Calculated properties

LuAl2Si2 in P-3m1, -1.6% biaxial strain in the (0001) plane by r²SCAN+SOC => average DOS within approximately ±0.2 eV of the Fermi level 0.295 states/eV per atom, E_strain 5.260 meV/atom, average in-plane stress (tensile positive) -2.828 GPa
GaScIn2N4 in I4/mmm, at 8 GPa by PET-OMAD-S (machine-learned potential) => volume per atom 11.1 Å3/atom
AlB2-type chromium diboride in P6/mmm, no. 191 by DFT (LDA) => average DOS within approximately ±0.2 eV of the Fermi level 0.836 states/eV per atom, Fermi-surface average of vF 2.947 10⁵ m/s, maximum atom-resolved spin moment 0.000 μB, spin polarization P close to the Fermi level 48.85 % [experiment: ordered moment 0.5 μB (hexagonal C32 (AlB2-type), single crystal, for Cr, neutron scattering)]
Y2Ag5PtP2 in Fmm2 by PET-MAD-S 1.6 (machine-learned potential) => bulk modulus B0 81 GPa